Computed values

Task: estimate the HSE06@PBE result for a (0 1 0) slab of GaInN2 in Cm (5.0 Å slab).
Answer: ionization potential 6.16 eV

Task: estimate the LDA result for a sheet of Ga4Se3S in Cm (2 layers) (remark: doubtful).
Answer: ionization potential 5.49 eV

Q: What does PBEsol give for a (11-20) slab of AlCaAs in P3m1 (7.9 Å slab)?
A: The ionization potential is 3.32 eV.

Q: What does HSE06@PBE give for a (0 1 0) slab of Al5PAs4 in Cm (8.0 Å slab)?
A: The ionization potential is 5.85 eV.

Task: estimate the HSE06 result for a (10-10) slab of SnKAs in P63mc (7.1 Å slab).
Answer: ionization potential 3.39 eV

Task: estimate the optB88-vdW result for a (11-20) slab of Pb2TeS in R-3m (4.4 Å slab).
Answer: ionization potential 4.84 eV

Task: estimate the PBE result for the (010) surface of orthorhombic MgSiN2 in Pna21 (6.5 Å film).
Answer: ionization potential 5.40 eV

Task: estimate the HSE06@PBE result for the (11-20) surface of HfSiC2 in R3m (9.9 Å film).
Answer: ionization potential 4.13 eV

Q: What does WC give for the (10-10) surface of CdS in P63/mmc (13.2 Å film)?
A: The ionization potential is 5.76 eV.
When CdS (P63mc) is measured, the ionisation energy is 7.21 eV.

Task: estimate the PBE result for a (0001) slab of β-silicon nitride (4.4 Å slab).
Answer: ionization potential 5.81 eV

Task: estimate the PBEsol result for a (1 0 0) slab of ZnMgO2 in Pmn21 (6.5 Å slab).
Answer: ionization potential 5.78 eV

Task: estimate the LDA result for a neutral Zr vacancy in a sheet of ZrS2 (36-atom cell).
Answer: ionization potential 6.48 eV

Task: estimate the optB88-vdW result for the (100) surface of PbCd4Se5 in Imm2 (6.6 Å film).
Answer: ionization potential 5.32 eV

Task: estimate the LAK result for a (0001) film of MgTiO3 (about 9 Å thick, with Sn for the outermost Ti).
Answer: ionization potential 5.97 eV

Q: What does PBEsol give for a sheet of Bi2Sb4Te6Se3?
A: The ionization potential is 5.12 eV.

Task: estimate the HSE06 result for a (0001) slab of beta-tin nitride (6.9 Å slab).
Answer: ionization potential 5.85 eV
Experiment gives Sn3N4 (Fd-3m) an ionisation energy of 5.9 eV (film).

Q: What does PBE0@PBE give for a nanosheet of Mo2TeS3 in Cm (2 monolayers) (remark: doubtful)?
A: The ionization potential is 4.68 eV.

Task: estimate the HSE06@PBE result for a (1 1 0) slab of zinc-blende gallium nitride (7.9 Å slab).
Answer: ionization potential 6.61 eV
Measurements on GaN (P63mc) find an ionisation energy of 7.5 eV (p-type; sum of electron affinity and band gap).

Task: estimate the LDA result for a (1 0 0) slab of Cu2SrS2 in I4/mmm (11.2 Å slab).
Answer: ionization potential 3.89 eV

Task: estimate the revPBE+D3(BJ) result for a nanosheet of BiSbTe3 in R3m (3 monolayers) (remark: doubtful).
Answer: ionization potential 4.57 eV

Q: What does PW91 give for a (1 0 1) slab of TlSe-type thallium indium ditelluride in I4/mcm (10.7 Å slab)?
A: The ionization potential is 4.47 eV.

Task: estimate the PBE result for a (1 0 0) slab of zirconia (ZrO2) in Pca21 (5.3 Å slab) (remark: doubtful: the cells may differ in a second way, such as a distortion that only some of them made, so their differences needn't come from the stated change).
Answer: ionization potential 7.26 eV

Q: What does PBEsol give for a (1 1 0) slab of zinc telluride (ZnTe) (6.5 Å slab)?
A: The ionization potential is 5.30 eV.
In the lab, the (110) surface of ZnTe (F-43m) shows an ionisation energy of 5.76 eV ((110) face).

Q: What does HSE06@PBE give for the (100) surface of GeSiO4 in P-421m (4.4 Å film)?
A: The ionization potential is 9.25 eV.